crystal & space group & case & functional & remark & result & observed \\
\hline
disilver telluride (Ag2Te) & P212121 & - & DFT-PBEsol & - & volume 22 A^3/atom & Ag2Te (P21/c): volume = 22.56 Å³/atom (297 K, diffraction) \\
Mg2Hg4Se3S3 & P1 & - & HISS+SOC & - & calculated minimum vertical band gap 1.708 eV & - \\
CsLiMnTe2 & I-4m2 & (001) plane strained biaxially by +0.8% & DFT-PBEsol & not the ground state; without LO-TO splitting & maximum zone-center phonon frequency (no LO-TO splitting) 320 1/cm & - \\
Ti3Zn2Al & P4/mmm & - & PET-OMat-S (machine-learned potential) & without LO-TO splitting & maximum zone-center phonon frequency (no LO-TO splitting) 295 1/cm & - \\